Simulation summary

compound & symmetry & system & functional & remark & result & observed \\
\hline
Nb3Te4 & P63/m, #176 & - & optB88-vdW & - & density of states within about 0.4 eV of the Fermi level 0.475 states/eV per atom & - \\
(010)-oriented Al2As3B surface & Imm2, #44 & d_slab = 11.4 Å & HSE06 & - & mean distance to the nearest neighbour 2.224 Å; distance between the film's outermost nuclei 9.601 Å; shortest distance between two atoms 2.101 Å & - \\
SnGe5C2 & Cm & N substituting for C (next to 2 Ge and 2 Sn), 1 in 8 & r²SCAN & - & lattice constant a 11.99 Å; lattice constant b 3.748 Å; lattice constant c 6.484 Å; mean distance from the doped site to its 4 nearest neighbours 2.143 Å; change in volume per atom 0.207 % & - \\
Ga2AlB3As6 & Cm & neutral B vacancy (site 3 of 3), 48-atom cell, from the pure elements & optPBE-vdW & doubtful: it includes the strain energy of another functional's geometry & formation energy 1.20 eV & - \\
Al2InTi3 & P4/mmm, #123 & Ti-site vanadium (next to 8 Al and 4 Ti), 1 out of 12 & optB88-vdW & - & density of states within about 0.4 eV of the Fermi level 0.845 states/eV per atom & - \\
HfTi6SiC4 & P-6m2 & Ag substituting for Ti (site 2 of 3), 1 in 24 & HSE06 & - & density of states within about 0.4 eV of the Fermi level 0.317 states/eV per atom & - \\
Ba6N2P & P-1, #2 & neutral O(i) center, supercell size: 36 atoms & HSE12s & - & density of states within about 0.4 eV of the Fermi level 0.356 states/eV per atom & - \\
Au4Cu2Sr3 & C2/m, #12 & - & PBEsol & without LO-TO splitting & highest zone-center phonon frequency 186 cm-1 & - \\
Lu5OSi3 & Fmmm, #69 & neutral Va(Lu) center (17-fold site), 36-atom host supercell, chemical potentials taken from the elemental phases & HSE06 & doubtful: it includes the strain energy of another functional's geometry & formation energy 2.19 eV & - \\
C5Ta3TiV & R3m, #160 & neutral Va(Ta) center (site 2 of 3), 40-atom host supercell, chemical potentials taken from the elemental phases & PBEsol & - & formation energy 6.08 eV & - \\
CHf4N4Zr & I4mm, #107 & - & r²SCAN & - & lattice constant a 3.224 Å; lattice constant c 22.83 Å & - \\
(110)-oriented Co2Pt surface & I4/mmm, #139 & d_slab = 9.3 Å & HISS & - & density of states within about 0.2 eV of the Fermi level 0.248 states/eV per atom; spin polarisation near the Fermi level 17.43 % & - \\
Ga3Zr5 & P63/mcm, #193 & Ti(Zr) center (8-fold site), 1 out of 20 & PBEsol & - & density of states within about 0.4 eV of the Fermi level 0.987 states/eV per atom & - \\
(11-20)-oriented ε-Fe2N-type ditungsten carbide surface & - & d_slab = 10.4 Å & MACE-MPA-0 (machine-learned potential) & - & surface energy 3.78 J/m2 & - \\
Hf2MoO6 & P-1, #2 & W(Mo) center, 1 out of 4 & PBEsol & - & lattice constant a 3.299 Å; lattice constant b 4.040 Å; lattice constant c 7.867 Å; mean distance from the doped site to its 6 nearest neighbours 1.989 Å; change in volume per atom 0.099 % & - \\
PtSiTi & Pnma, #62 & neutral C(i) center, supercell size: 24 atoms & r²SCAN & - & largest shift of a host atom 0.144 Å & - \\
LaPtI & P-3m1 & - & r2SCAN+rVV10 & - & mean electron effective mass 1.36 m_e & - \\
Hf2S5Se3Sn2 & Pm, #6 & neutral Sn(S) center (site 2 of 5), 24-atom host supercell, chemical potentials taken from the elemental phases & r²SCAN & doubtful: it includes the strain energy of another functional's geometry & formation energy 4.24 eV & - \\
La2Ag3InAl4 & P-4m2 & neutral Ag vacancy (5-fold site), 30-atom cell & r²SCAN & - & density of states within about 0.4 eV of the Fermi level 0.463 states/eV per atom & - \\
(010)-oriented CdHgSe3Zn surface & Cm, #8 & d_slab = 4.2 Å & HISS & - & electron affinity 3.54 eV & - \\
TaMo3 & P4/mmm & neutral Mo vacancy (site 1 of 4), 32-atom cell, Ta-rich & PBEsol & - & formation energy 3.39 eV & - \\
black zinc diphosphide & - & Ni(P) center (site 3 of 4), 1 out of 16 & LAK & - & theoretical widest gap near the Fermi level 0.443 eV; theoretical gap between filled and empty levels 0.000 eV & undoped ZnP2 (beta, monoclinic, P21/c): band gap = 1.6 eV (exciton optical spectroscopy) \\
ZrGa2Al3 & - & (001) film, about 12 Å thick (on the ordered crystal's own axes), with Ge for the outermost Al & r²SCAN & - & density of states within about 0.2 eV of the Fermi level 0.388 states/eV per atom & - \\
Rb2CaZn2Se4 & C2/m & - & r2SCAN+D4 & - & mean electron effective mass 0.24 m_e & - \\
CdZn2SeTe2 & Cm & P substituting for Te (next to 2 Cd and 2 Zn), 1 in 12 & HSE06 & doubtful: it includes the strain energy of another functional's geometry & substitution energy 1.82 eV & - \\
CuIn2S2Se2 & C2, #5 & As(Se) center, 1 out of 10 & r2SCAN+D3(BJ)-ATM & - & substitution energy 1.09 eV & - \\
GaB3P4 & Amm2 & - & PET-MAD-S 1.6 (machine-learned potential) & - & bulk modulus 129 GPa & - \\
Ti2MoSb & P4/mmm & (110) surface, 12.0 Å film & HSE06 & - & density of states within about 0.2 eV of the Fermi level 0.498 states/eV per atom & - \\
MgSe2Zn & Cm, #8 & - & PBEsol & - & volume 24.2 Å³/atom & - \\
IrCo2AgAl4 & R-3m & (11-20) surface, 6.3 Å film & HSE06 & - & work function 4.92 eV & - \\
TiPd2In & Fm-3m & (110) surface, 11.2 Å film & r²SCAN & - & density of states within about 0.2 eV of the Fermi level 0.772 states/eV per atom & - \\
CoNi5 & P4/mmm & (110) surface, 3.5 Å film & PBEsol & - & density of states within about 0.2 eV of the Fermi level 1.609 states/eV per atom; spin polarisation near the Fermi level -80.58 %; largest spin moment on one atom 1.889 μB & - \\